{"formula": "MoCr₄N₃", "sg": "P6₃/mmc, #194", "xc": "GGA-PBEsol", "total magnetic moment per atom [μ_B/atom]": 0.00}
{"formula": "Re₂U", "sg": "Fd3̄m, #227", "xc": "r²SCAN", "total magnetic moment per atom [μ_B/atom]": 0.54}
{"formula": "CrGeAl₂", "sg": "I4/mmm, #139", "case": "+1.8% shear deformation between [100] and [001]", "xc": "MS-B86bl", "total magnetic moment per atom [μ_B/atom]": 0.00}
{"formula": "CuNi₄Pt₃", "sg": "I4/mmm, #139", "xc": "AM05+SOC", "total magnetic moment per atom [μ_B/atom]": 0.32}
{"formula": "FeKO₆Br", "sg": "P312, #149", "case": "external pressure of 5 GPa", "xc": "HSE", "total magnetic moment per atom [μ_B/atom]": 0.22}
{"formula": "FeMn₂Ba₃O₉", "sg": "P3m1, #156", "case": "-1.5% isotropic strain within the (0001) plane", "xc": "r²SCAN", "total magnetic moment per atom [μ_B/atom]": 0.27}
{"formula": "MoVSiC₃", "sg": "P3m1, #156", "xc": "PBEsol+SOC", "total magnetic moment per atom [μ_B/atom]": 0.04}
{"formula": "Co₁₁Si₅", "sg": "Pm3̄m, #221", "xc": "MS-PBEl", "total magnetic moment per atom [μ_B/atom]": 0.69}
{"formula": "H₄MnO₂Cl₂", "sg": "C2/m, #12", "case": "-1.5% uniaxial strain parallel to [001]", "xc": "mBJ", "remark": "not the ground state", "total magnetic moment per atom [μ_B/atom]": 0.56}
{"formula": "CrNaCs₂F₆", "sg": "Fm3̄m, #225", "xc": "r2SCAN+SOC", "total magnetic moment per atom [μ_B/atom]": 0.30}
{"formula": "AlB2-type plutonium diboride", "case": "+3% uniaxial strain parallel to [0001]", "xc": "LDA (VWN)", "remark": "not the ground state", "total magnetic moment per atom [μ_B/atom]": 1.27}
{"formula": "Fe3Ni2", "sg": "P4/mmm", "case": "+0.8% uniaxial strain along [100]", "xc": "GGA-PBEsol", "total magnetic moment per atom [μ_B/atom]": 1.70, "expt.": "unstrained Fe0.6Ni0.4 (alloy, Fm-3m): saturation moment per atom = 1.8 μB (experimental value quoted from Swartzendruber et al.)"}